Calculated properties

## SnGeO4 (space group Cmmm, No. 65), (010) facet, thickness t = 13.1 Å
GGA-PBEsol results
surface energy: 1.11 J/m2

## FeB-type TiB
DFT-LDA results
formation energy: -0.90 eV/atom
experimental value: formation enthalpy -38.3 kcal/mol (298 K, high-temperature equilibrium)

## Si6C5Ge (space group P1), neutral Si vacancy (site 2 of 6), 36-atom cell
GGA-PBEsol results
density of states within about 0.4 eV of the Fermi level: 0.204 states/eV per atom

## LiCu3 (space group I4/mmm, No. 139), (100) facet, thickness t = 3.6 Å
PBEsol+D3(BJ) results
work function: 3.71 eV

## MnFeNi (space group P3m1, No. 156), (11-20) facet, thickness t = 4.9 Å
GGA-PBEsol results
remark: doubtful
density of states within about 0.2 eV of the Fermi level: 1.750 states/eV per atom

## Sn3S4Se2 (space group Cm, No. 8)
PBE+D3(BJ) results
electron effective mass: 0.34 m_e

## Si2GeN4 (space group P2_1/m, No. 11), Se_N defect (site 3 of 4), substituted fraction x = 1/16
PBE+D2 results
computed widest gap near the Fermi level: 1.365 eV
computed gap between filled and empty levels: 0.077 eV

## CaGe2O5 (space group P-1, No. 2), neutral V_O defect (site 2 of 5), supercell of 32 atoms
GGA-PBE results
mean outward shift of the defect site's first shell of neighbours: -0.016 Å
largest shift of a host atom: 0.264 Å

## rock-salt BaS (space group Fm-3m, No. 225)
GGA-PBEsol results
computed widest gap near the Fermi level: 1.960 eV
computed gap between filled and empty levels: 1.960 eV
experimental value: band gap 3.81 eV (NaCl type, single crystal, 2 K, indirect, X conduction band to Gamma valence band)

## wurtzite AlN
PET-OMat-S (machine-learned potential) results
volume: 10.6 Å³/atom
experimental value: volume 10.43 Å³/atom (diffraction)

## InP (space group P4/nmm, No. 129)
DFT-LDA results
mean Fermi velocity: 3.888 10⁵ m/s

## RhGe, (100) film, film thickness ~9 Å
GGA-PBE results
computed band gap: 0.00 eV

## Hf2VTiSi4 (space group Pm, No. 6), W_V defect, substituted fraction x = 1/4
r²SCAN results
remark: doubtful: it includes the strain energy of another functional's geometry
substitution energy: 0.79 eV

## Mg3Zn2O5 (space group I4/mmm)
MACE-MPA-0 (machine-learned potential) results
volume: 9.9 Å³/atom

## MnP-type NiSi (space group Pnma, No. 62), (100) facet, thickness t = 7.8 Å
revPBE results
density of states within about 0.2 eV of the Fermi level: 0.558 states/eV per atom

## bcc Rb
rSCAN results
density of states within about 0.4 eV of the Fermi level: 0.860 states/eV per atom